First-principles data

At the HSE06 level, GdMnCo4 intermetallic (#216) (remark: not the ground state) shows a DOS within ~0.2 eV of EF of 0.382 states/eV per atom, a degree of spin polarisation around EF of 14.97 % and a maximum site-projected spin moment of 6.732 μ_B.

At the PBEsol level, tantalum nickel germanide (TaNiGe) (#186) shows a basal-plane ρλ of 73.96 10⁻¹⁶ Ω m², a product of resistivity and electron mean free path along the c direction of 9.132 10⁻¹⁶ Ω m², a Poisson's ratio from the Hill-averaged bulk and shear moduli of 0.287, a speed of sound (longitudinal, polycrystalline) of 5.048 km/s, a polycrystalline transverse sound velocity of 2.759 km/s and a Debye characteristic temperature from elastic data of 379.1 K.

According to r2SCAN, LuScO2S (#99) (with the lattice vectors of LaScO2S) has a mean nearest-neighbor separation of 2.228 angstrom and a mean distance d_avg of the 4 nearest atoms from the Lu site of 2.289 angstrom.

According to PET-OMat-S (machine-learned potential), Sn2SiGe2 (#8) has a lowest optical phonon frequency at Γ (imaginary shown as negative) of 43.60 cm-1.

At the r2SCAN level, mercury magnesium telluride (Hg2MgTe3) (#44) shows a calculated direct band gap of 0.582 eV.

At the r2SCAN level, rubidium gallium scandium oxide (Rb2GaScO4) (#10) (with the lattice vectors of K2GaScO4) shows an εs of 13.2.

According to vdW-DF-cx, scandium indium yttrium nitride (ScInY2N4) (#12) has a harmonic average of the effective mass of holes over crystal directions of 0.655 m0.

According to SCAN+rVV10, RhCu3 intermetallic (#47) has a DOS within ~0.2 eV of EF of 0.861 states/eV per atom and a mean Fermi velocity ⟨vF⟩ of 3.399 10⁵ m/s.

According to PET-OMat-S+D3(BJ) (machine-learned potential), HgMg5S3Se3 (#156) has a single-crystal elastic constant C44 of 12.84 GPa, a Poisson's ratio from the Hill-averaged bulk and shear moduli of 0.371, a speed of sound (longitudinal, polycrystalline) of 4.456 km/s, a polycrystalline transverse sound velocity of 2.018 km/s and a Debye characteristic temperature from elastic data of 232.9 K.

According to OFR2, InB4N5 (#44) has an electron band mass of 0.51 m0.

According to r2SCAN, cesium sodium rhodium chloride (CsNa2RhCl6) (#148) (at 4 gigapascals) has an εs of 4.5.

According to GW (G₀W₀@r2SCAN), monoclinic Ga2O3 (ε_[010] = -1%, uniaxial) has a calculated direct band gap of 4.646 eV. As measured, unstrained Ga2O3 (β, C2/m) has a smallest direct gap of 4.9 eV (ARPES).

According to GW (G₀W₀@r2SCAN), shcherbinaite (V2O5) (ε_[010] = +1.5%, uniaxial) has a calculated direct band gap of 3.856 eV. In experiments on unstrained V2O5 (Pmmn), the smallest direct gap is 2.3 eV (powder, diffuse reflectance).

At the AK13 level, Zn5S2SeTe2 (#160) shows an electron band mass of 0.25 m0.

At the LAK level, rubidium barium antimonide (RbBaSb) (#194) shows an electron band mass of 0.32 m0.

At the PBEsol level, chalcopyrite MgSiP2 shows a shear modulus (VRH average) of 32.04 GPa, a VRH-averaged elastic modulus E of 84.23 GPa, a single-crystal elastic constant C11 of 123.8 GPa, a single-crystal elastic constant C12 of 54.74 GPa, a single-crystal elastic constant C13 of 65.45 GPa and a single-crystal elastic constant C33 of 78.47 GPa.